Calculated properties

Calculations on InP<sub>3</sub> on top of GaN (0001) with r²SCAN with HSE06 band edges (remark: this method failed its lab check) yield an n-type Schottky barrier height of 0.36 eV and a p-type Schottky barrier height of 2.80 eV.

Calculations on elemental manganese [Im-3m, no. 229] with r2SCAN yield an elastic anisotropy index Aᵁ of 3.1.

With r²SCAN+U, we obtain for Sr2NiIrO6 [P1] an electric field gradient V<sub>zz</sub> at Ir of 1.49 ×10²¹ V/m² and an iridium electric field gradient (EFG) asymmetry parameter of 0.54.

Calculations on K<sub>3</sub>GdSb<sub>2</sub>O<sub>6</sub> [P-3m1, no. 164] with r²SCAN+SOC yield an anisotropy constant K of -0.066 MJ/m³ and a magnetocrystalline energy of -0.094 meV per magnetic atom.

With r2SCAN, we obtain for CaPtAuGe<sub>2</sub> [P4/nmm, no. 129] an electric field gradient V<sub>zz</sub> at Pt of -2.36 ×10²¹ V/m² and a platinum electric field gradient (EFG) asymmetry parameter of 0.00.

With r²SCAN+rVV10 shifted to the HSE06 gap, we obtain for dithionitronium hexafluoroarsenate [C2/m, no. 12] a constringence of 7.3.

With r²SCAN+SOC, we obtain for MnAu2Zn2 [C2/m] a Mn orbital moment for magnetization along the b axis of 0.009 μ_B, an orbital magnetic moment of manganese with spins along [1 0 0.45] of 0.002 μ_B and an orbital magnetic moment of gold with spins along [1 0 0.45] of 0.023 μ_B.

With r²SCAN+SOC, we obtain for holes in AgAuTeSe3 [P21/m] (remark: The undoped crystal's own electrons and holes change the coefficient by 10 μV/K or more up to 10¹⁹ per cm³ at 300 K, up to 10²⁰ at 600 K and up to 10²⁰ at 900 K, and the second set's often at heavier doping and lower temperature too. Those values hang on the overlap, and on giving electrons and holes the same relaxation time. r2SCAN can close a real gap. HSE06 gives these bands a gap of 0.28 eV) a maximum S²σ/τ at 900 K for abs(S) ≥ 100 μV/K of 28 ×10¹⁰ W/(m K² s).

Calculations on Sc<sub>5</sub>Ni<sub>2</sub>Pd [I4/mcm, no. 140] with r2SCAN yield a number of electrons per f.u. not assigned to any atom of 0.10.

With r2SCAN, we obtain for Na4RuH6 [R-3c] (at 300 K) a phononic part of the thermal conductivity for heat flow along the crystallographic a axis of 2.6 W m-1 K-1, a lattice thermal conductivity κ<sub>l</sub> in the b direction of 2.6 W m-1 K-1 and a lattice thermal conductivity κ<sub>l</sub> in the c direction of 3.2 W m-1 K-1.

With r²SCAN+SOC, we obtain for Y<sub>2</sub>TiCo<sub>2</sub> [Immm, no. 71] a Ti orbital moment for magnetization along the c axis of -0.017 μ_B, an Y orbital moment for magnetization along the b axis of -0.004 μ_B and a Ti orbital moment for magnetization along the b axis of -0.026 μ_B.

Calculations on a GeBi<sub>2</sub>Te<sub>4</sub>/BiTeI heterobilayer with r²SCAN+rVV10 (remark: unreliable, as it has next to no gap) yield an interlayer dipole step of -0.006 eV.

Calculations on Zr<sub>3</sub>IrAu<sub>2</sub>Zn<sub>3</sub> [P-62m, no. 189] with r2SCAN yield a zirconium electric field gradient (EFG) asymmetry parameter of 0.40, an electric field gradient V<sub>zz</sub> at Ir of 36.8 ×10²¹ V/m² and an iridium electric field gradient (EFG) asymmetry parameter of 0.00.

With r²SCAN+SOC, we obtain for BaAgSF [P4/nmm, no. 129] an intrinsic a-axis conductivity per unit relaxation time (σ<sub>a</sub>/τ) at T = 900 K of 7e-05 ×10¹⁸ per Ω m s and a c-axis electrical conductivity per relaxation time σ/τ of the undoped material at 900 K of 3.2e-05 ×10¹⁸ per Ω m s.

With revTPSS, we obtain for half-Heusler MnNiSb [F-43m, no. 216] a volume per atom of 16.5 Å³/atom. Experiment gives it a volume of 17.23 Å³/atom (diffraction).

Calculations on VPdPtAu [P4mm] with r2SCAN yield a Curie–Weiss temperature of -240 K.

Calculations on W<sub>Mo</sub> in molybdic anhydride [P6<sub>3</sub>/m, no. 176] (in equilibrium with the phases into which the crystal would decompose) with r²SCAN with HSE06 band edges yield a formation energy with the Fermi level at midgap of 0.59 eV.

Calculations on N<sub>O</sub> in BaSi<sub>6</sub>ON<sub>8</sub> [Imm2, no. 44] (in the growth that favours it most) with r²SCAN with HSE06 band edges yield a formation energy with the Fermi level at midgap of 0.51 eV.

With r2SCAN, we obtain for the 193Ir Mössbauer spectrum of Y<sub>4</sub>IrGa<sub>3</sub> [Pmm2, no. 25] an Ir quadrupole splitting of 2.24 mm/s, an electric field gradient V<sub>zz</sub> at Ir of 13.5 ×10²¹ V/m² and an iridium electric field gradient (EFG) asymmetry parameter of 0.68.

Calculations on amorphous Ga11Te89 with r²SCAN+rVV10 yield a formation energy per atom of 0.004 eV/atom.

Calculations on Ag<sub>3</sub>SnP<sub>7</sub> [P2<sub>1</sub>/m, no. 11] with r²SCAN+SOC (remark: The undoped crystal's own electrons and holes change the coefficient by 10 μV/K or more up to 10¹⁸ per cm³ at 600 K and up to 10¹⁹ at 900 K, and the second set's often at heavier doping and lower temperature too. Those values hang on the gap, and on giving electrons and holes the same relaxation time. r2SCAN usually makes a gap too narrow. HSE06 gives these bands a gap of 1.09 eV) yield a σ/τ (undoped, best-conducting axis, 300 K) of 4e-06 ×10¹⁸ per Ω m s and a σ<sub>2</sub>/τ (undoped, 300 K) of 3.7e-06 ×10¹⁸ per Ω m s.

Calculations on Co<sub>3</sub>Zn<sub>2</sub> [R-3m, no. 166] with r²SCAN+SOC yield an anisotropy constant K of -0.10 MJ/m³ and a magnetocrystalline energy of -0.012 meV per magnetic atom.

With r²SCAN+rVV10 shifted to the HSE06 gap, we obtain for C23H27N3O3S [P1] a linear absorption coefficient (direct transitions, 589 nm) of 14 per μm and a maximum theoretical PV efficiency for a 0.5-micrometer-thick absorber (direct absorption only) of 16.6 %.

With r²SCAN+rVV10, we obtain for the 193Ir Mössbauer spectrum of La<sub>6</sub>Ir<sub>2</sub>Se<sub>3</sub>S [C2/m, no. 12] an Ir quadrupole splitting of -1.84 mm/s, an electric field gradient V<sub>zz</sub> at Ir of -11.4 ×10²¹ V/m² and an iridium electric field gradient (EFG) asymmetry parameter of 0.56.

With r2SCAN, we obtain for Si on Al's site next to interstitial H in rhombohedral LaAlO3 [R-3c] (remark: Si_Al–H_i(+2) is lower with its parts further apart) a metastable (2+/+) thermodynamic transition level above the valence band edge of 4.11 eV.

Calculations on BaFeIrP<sub>2</sub> [I-4m2, no. 119] with r2SCAN yield an electric field gradient V<sub>zz</sub> at Ir of 15.9 ×10²¹ V/m², an iridium electric field gradient (EFG) asymmetry parameter of 0.06, an absolute value of eQV_zz/h at the iridium nucleus of 315 MHz and a highest pure quadrupole resonance frequency of iridium of 157 MHz.

Calculations on the 197Au Mössbauer spectrum of Rb<sub>6</sub>AuI<sub>2</sub>Cl<sub>3</sub> [C2/m, no. 12] with r²SCAN+rVV10 yield an Au quadrupole splitting of 0.34 mm/s, an electric field gradient V<sub>zz</sub> at Au of 3.12 ×10²¹ V/m² and a gold electric field gradient (EFG) asymmetry parameter of 0.42.

With HSE06, we obtain for Sc<sub>i</sub> in Sc<sub>11</sub>Nb<sub>3</sub>O<sub>24</sub> [P1, no. 1] (remark: further charges may be stable) a (2+/+) thermodynamic transition level above the valence band edge of 3.65 eV and a (2+/+) thermodynamic transition level below the conduction band edge of 0.88 eV.

With r²SCAN+rVV10, we obtain for SrAg<sub>2</sub>Sb<sub>2</sub> [P4/nmm, no. 129] a luminous transmittance of a 10 nm thick film of 40 %.

With r2SCAN, we obtain for YTaIr<sub>2</sub>Al [I-4m2, no. 119] an electric field gradient V<sub>zz</sub> at Ir of -23.4 ×10²¹ V/m², an iridium electric field gradient (EFG) asymmetry parameter of 0.70, an absolute value of eQV_zz/h at the iridium nucleus of 462 MHz and a highest pure quadrupole resonance frequency of iridium of 249 MHz.

With HSE06+SOC, we obtain for holes in ordered Cd<sub>0.8</sub>Zn<sub>0.2</sub>S [R3m, no. 160] a max. power factor/τ (T = 300 K) of 9.4 ×10¹⁰ W/(m K² s), a max. power factor/τ (T = 600 K) of 31 ×10¹⁰ W/(m K² s) and a max. power factor/τ (T = 900 K) of 57 ×10¹⁰ W/(m K² s).

Calculations on RbHgAsSe<sub>3</sub> [P2<sub>1</sub>/m, no. 11] with r²SCAN+rVV10 yield an absolute value of eQV_zz/h at the mercury nucleus of 148 MHz and a highest pure quadrupole resonance frequency of mercury of 81.6 MHz.